According to MACE-MPA-0 (machine-learned potential), Li₂Co₃TaO₈ (R-3m) has a shear modulus (Hill average) of 45.69 GPa, a Young's modulus (Hill average) of 116.1 GPa, an elastic constant C11 of 157.7 GPa, an elastic constant C12 of 56.32 GPa, an elastic constant C13 of 37.41 GPa and an elastic constant C33 of 182.7 GPa.

At the MACE-MPA-0 (machine-learned potential) level, LiPd₂Sn (Fm-3m) shows a shear modulus (Hill average) of 28.65 GPa, a Young's modulus (Hill average) of 78.00 GPa, an elastic constant C11 of 105.6 GPa, an elastic constant C12 of 87.70 GPa, an elastic constant C44 of 59.17 GPa and a Poisson's ratio (Hill average) of 0.361.

At the PBE level, wurtzite MgS (P63mc) shows a shear modulus (Hill average) of 20.13 GPa, a Young's modulus (Hill average) of 53.76 GPa, an elastic constant C11 of 84.04 GPa, an elastic constant C12 of 44.38 GPa and an elastic constant C13 of 39.37 GPa.

According to rigid-ion Morse (force field), Mn₂ZrTiO₆ (R3) has a shear modulus (Hill average) of 66.46 GPa, a Young's modulus (Hill average) of 172.0 GPa, an elastic constant C11 of 280.1 GPa, an elastic constant C12 of 116.4 GPa, an elastic constant C13 of 75.78 GPa and an elastic constant C33 of 192.0 GPa.

Experimentally, SnO2 (P42/mnm) has a shear modulus of 98 GPa (polycrystal, ultrasonic) and a Young's modulus of 233 GPa. At the AM05 level, SnO2 (P3221) shows a shear modulus (Hill average) of 5.27 GPa, a Young's modulus (Hill average) of 13.95 GPa, an elastic constant C11 of 15.55 GPa, an elastic constant C12 of 10.08 GPa and an elastic constant C13 of 7.95 GPa.

According to MACE-MPA-0 (machine-learned potential), ordered Sn₀.₂₅Ge₀.₁₂₅Si₀.₆₂₅ (Cm) has a shear modulus (Hill average) of 29.07 GPa, a Young's modulus (Hill average) of 76.29 GPa, a Poisson's ratio (Hill average) of 0.312, a Vickers hardness (empirical estimate) of 4.389 GPa, a longitudinal speed of sound in a polycrystal of 5.240 km/s and a transverse speed of sound in a polycrystal of 2.738 km/s.

At the MACE-MPA-0 (machine-learned potential) level, NbTi₂MoN₄ (P4/mmm) shows a shear modulus (Hill average) of 90.18 GPa, a Young's modulus (Hill average) of 242.6 GPa, an elastic constant C11 of 417.8 GPa, an elastic constant C12 of 310.3 GPa, an elastic constant C13 of 120.0 GPa and an elastic constant C33 of 435.9 GPa.

At the PET-MAD-S 1.6+D3(BJ) (machine-learned potential) level, Zn₆STe₅ (Cm) shows a shear modulus (Hill average) of 25.59 GPa and a Young's modulus (Hill average) of 66.07 GPa.